DFT results

The (010) facet of rubidium bismuth oxide RbBiO2 (C2/c) was studied in the study of adsorption in HSE06 (starting from r2SCAN+rVV10's structures), where its adsorption energy of CO by HSE06 equals -0.41 eV.
SrCu2GeS4 (P3221) was studied in r2SCAN+rVV10, where its shear modulus equals 34 GPa and its Young's modulus equals 87 GPa.
Measurements on NaAlSiO4 (P213) find a volume of 14.30 Å³/atom (diffraction). Within r2SCAN+rVV10, cubic carnegieite NaAlSiO4 is found to have a volume of 14.0 Å³/atom.
ScGeO3 (P-31m) was studied in DFT-r2SCAN, where its bulk modulus equals 121 GPa.
When AgAlS2 (I-42d) is measured, the volume is 20.80 Å³/atom (diffraction). Within DFT-r2SCAN, chalcopyrite silver aluminum sulfide is found to have a volume of 21.2 Å³/atom.
Within DFT-r2SCAN, interstitial H in LiGdCu4 (F-43m) is found to have a binding energy of one added H atom of 0.15 eV and a volume that one added H atom takes up of 3.4 Å³.
Within PBE0, Ba15PbO4F24 (Cm) is found to have a net magnetic moment of 0.00 μB/atom.
The (131) surface of ThSnGe (Cmcm) was studied in r2SCAN+rVV10, where its surface energy equals 1.22 J/m2.
Within DFT-r2SCAN, the (112) facet of hafnium iridium germanide HfIrGe (Pnma) is found to have a work function of 4.45 eV.
The (10-13) surface of Hf2SnN MAX phase (P63/mmc) was studied in DFT-PBEsol, where its surface energy equals 1.55 J/m2.
Within DFT-r2SCAN, the scandium chromium iridium oxide Sc17CrIr6O36 (P1) is found to have a volume of 11.6 Å³/atom.
The (0001) surface of 6H-BaRuO3 (P63/mmc) was studied in DFT-r2SCAN, where its surface energy equals 1.29 J/m2.
IrGe32Si31 (P-43m) was studied in DFT-r2SCAN, where its bulk modulus equals 85 GPa.
Within DFT-r2SCAN, the (110) Heusler Co2TaGa surface is found to have an adsorption energy of whole H2 in r2SCAN of -0.45 eV.
the indium tantalum oxide InTa3O9 (P2_1/m) was studied in DFT-HSE06, where its least vertical distance from the electrons' band to the next, near its edge, in HSE06, up to 5 eV equals 0.25 eV.
CuIn3P2Te2 (Cmm2) was studied in DFT-r2SCAN, where its formation energy equals -0.34 eV/atom.
The (10-1) facet of thallium zirconium telluride Tl2ZrTe3 (P2_1/m) was studied in r2SCAN+rVV10, where its surface energy equals 0.27 J/m2.
the (010) intermetallic Tm3Mg2Al surface (Cmmm) was studied in DFT-r2SCAN, where its surface energy equals 1.07 J/m2.
the (111) intermetallic CaIn3 surface (Pm-3m) was studied in r2SCAN+rVV10, where its surface energy equals 0.75 J/m2.
the strontium gallium oxide Sr3Ga2O6 (P2_1) was studied in r2SCAN+rVV10, where its volume equals 15.9 Å³/atom.
Ag2HgGeTeSe3 (P1) was studied in an optimally tuned hybrid (PBE-based), where its tuned share of exact exchange at short range equals 28.2 % and its spread of the Wannier function that it's tuned on equals 2.88 Å².
the gadolinium copper oxide GdCuO2 (R-3m) was studied in r2SCAN+U, where its calculated least direct gap equals 3.33 eV and its calculated band gap with spin-orbit coupling equals 3.26 eV.
Within DFT-r2SCAN, intermetallic HfNb2Tc (Immm) is found to have a formation energy of -0.29 eV/atom.
Within DFT-r2SCAN, the lead tungsten oxide Pb2WO5 (C2/m) is found to have an elongation of the equilibrium shape of 1.1, a flatness of the equilibrium shape of 1.34, a share of the equilibrium shape on its main form of face of 41 %, a mean surface energy of the equilibrium shape of 0.33 J/m², a formation energy of a 5 nm particle of -1.825 eV per atom and a sphericity of the equilibrium shape of 0.91.